First-principles data

TiMn₂ [R3̄m, No. 166] | r2SCAN | cell volume per atom: 14 A^3/atom; vs lab value: TiMn2 (P63/mmc): volume = 13.38 Å³/atom (diffraction)
lithium manganate [P4̄m2, No. 115] | r2SCAN+U | cell volume per atom: 10 A^3/atom; vs lab value: LiMn2O4 (Fd-3m): volume = 9.99 Å³/atom (diffraction)
Zn₃InGaN₄ [P1, No. 1] | r2SCAN | cell volume per atom: 13 A^3/atom
zinc telluride [P6₄22, No. 181] | HSE06+D3 | cell volume per atom: 25 A^3/atom; vs lab value: ZnTe (F-43m): volume = 28.08 Å³/atom (diffraction)
GaTi₃O₆ [P1, No. 1] | r2SCAN+U | cell volume per atom: 12 A^3/atom
NaMnFeO₅ [Cmc2₁, No. 36] | r2SCAN | cell volume per atom: 10 A^3/atom
SrLaTiMoO₆ [Pmmm, No. 47] | r2SCAN | cell volume per atom: 12 A^3/atom
double perovskite Ca₂MnWO₆ | r2SCAN+U | cell volume per atom: 12 A^3/atom
Mo5P3 [Amm2] | r2SCAN+rVV10 | cell volume per atom: 15 A^3/atom
FeGa₂N₃ [Cmc2₁, No. 36] | r2SCAN | cell volume per atom: 11 A^3/atom
AgHf₂O₃(BO₃) [Pc, No. 7] | r2SCAN | cell volume per atom: 11 A^3/atom
PuCmFe₄ [R3̄m, No. 166] | r2SCAN | cell volume per atom: 16 A^3/atom
BiNi₂TiO₆ [R3̄, No. 148] | r2SCAN+U+rVV10 | cell volume per atom: 12 A^3/atom
LaCu₃Sb₂ [P6/mmm, No. 191] | r2SCAN+rVV10 | cell volume per atom: 20 A^3/atom
Al₄Si₃ [P4/mmm, No. 123] | r2SCAN | cell volume per atom: 16 A^3/atom
CoPdGa [Pnma, No. 62] | r2SCAN | cell volume per atom: 14 A^3/atom
Co₇Ge₂ [C2/m, No. 12] | r2SCAN | cell volume per atom: 11 A^3/atom
CuCoInO₄ [P1̄, No. 2] | r2SCAN+U | cell volume per atom: 11 A^3/atom
AlOsO₄ [Cmmm, No. 65] | r2SCAN | cell volume per atom: 10 A^3/atom
NiPd₆Ga [P4/mmm, No. 123] | r2SCAN | cell volume per atom: 14 A^3/atom
PtSe [P4₂/mmc, No. 131] | r2SCAN | cell volume per atom: 22 A^3/atom
Si₃As₂Se₃ [P2₁, No. 4] | r2SCAN+rVV10 | cell volume per atom: 24 A^3/atom
CaTiC [P4/nmm] | r2SCAN | cell volume per atom: 17 A^3/atom
Ca₂Ni₃ [P4₃32, No. 212] | r2SCAN | cell volume per atom: 18 A^3/atom
Re₃FeIr₂ [P6̄m2, No. 187] | r2SCAN | cell volume per atom: 14 A^3/atom
CuSc₂Te₂F₄ [C2/m, No. 12] | r2SCAN+rVV10 | cell volume per atom: 20 A^3/atom
Na₄Al₄Si₁₉ [R3c, No. 161], nonmagnetic calculation | LAK | cell volume per atom: 21 A^3/atom
Ba₃Ir₅O₁₅ [P4/mbm, No. 127] | r2SCAN | cell volume per atom: 13 A^3/atom
K₂PtO₄ [I4/mmm, No. 139] | r2SCAN | cell volume per atom: 19 A^3/atom
CaB2H8 [Pmna] | r2SCAN | cell volume per atom: 8 A^3/atom
VSe [R-3m] | r2SCAN+rVV10 | cell volume per atom: 19 A^3/atom; vs lab value: VSe (P63/mmc): volume = 16.59 Å³/atom (diffraction)
AlAsS₃ [C2/m, No. 12] | r2SCAN+rVV10 | cell volume per atom: 22 A^3/atom